InGaZnO4 (space group R3m), -1.5% biaxial strain in the (11-20) plane by BLYP => electron effective mass m* 0.17 m0; vs observed: unstrained InGaZnO4 (amorphous): electron mass 0.34 m_e
rhombohedral C3In2Zr5 (space group No. 166) by r²SCAN => mass per unit volume 6.908 g/cm^3, nearest-neighbor distance averaged over all atoms 2.470 angstrom, lattice parameter along the a axis 3.363 angstrom, c 53.15 angstrom, mean bond length between the In site and its 12 nearest neighbours 3.274 angstrom
CdPb3Se2Te2 (space group R3m) by PET-MAD-S 1.6 (machine-learned potential) => modulus of rigidity (Hill average) 16.35 GPa, aggregate Young's modulus Y (VRH) 43.58 GPa, elastic constant C11 63.38 GPa, elastic constant C12 36.14 GPa, elastic constant C13 33.63 GPa, elastic constant C33 58.30 GPa
orthorhombic CdO4Pb2Zn (space group No. 44) by r²SCAN => cell volume per atom 19.0 A^3/atom
half-Heusler TiPtGe (space group F-43m), -0.75% uniaxial strain along [110] by HSE => theoretical minimum direct band gap 2.550 eV, hole effective mass (harmonic mean over directions) 0.634 m0, strain energy per atom 0.609 meV/atom, longitudinal stress in uniaxial tension (+) or compression (−) -1.485 GPa
Cr5Rh (space group P4/mmm) by MS2 (remark: doubtful) => density of states within about 0.2 eV of the Fermi energy 0.929 states/eV per atom, spin polarisation of the electronic states near the Fermi level 19.63 %, maximum atom-resolved spin moment 1.488 μB
HoBi2O4I (space group P4/mmm) by HSE => maximum atom-resolved spin moment 3.932 μB
orthorhombic O6Si2Sn (space group No. 21), C222 order with 33% unlike pairs by SevenNet-0 (machine-learned potential) => cell volume per atom 16.3 A^3/atom
tetragonal C5H12O4 (space group No. 82) by HSE (remark: doubtful: it includes the strain energy of another functional's geometry) => formation enthalpy -0.52 eV/atom; vs observed: formation enthalpy -920.5 kJ/mol, or -0.4543 eV/atom (combustion calorimetry)
monoclinic KSe2Ti (space group No. 15), on the lattice of RbTiSe2 by HSE => theoretical bandgap energy 1.90 eV
orthorhombic AgAlSe2 (space group No. 72) by r²SCAN => hole effective mass (harmonic mean over directions) 1.116 m0
trigonal Be2Cd2SeTe3 (space group No. 156) by SevenNet-l3i5 (machine-learned potential) => elastic constant C44 14.13 GPa, Poisson's ratio (Voigt–Reuss–Hill average) 0.425, polycrystalline P-wave velocity 3.098 km/s, transverse elastic wave velocity in the polycrystal 1.121 km/s, θ_D^el 124.9 K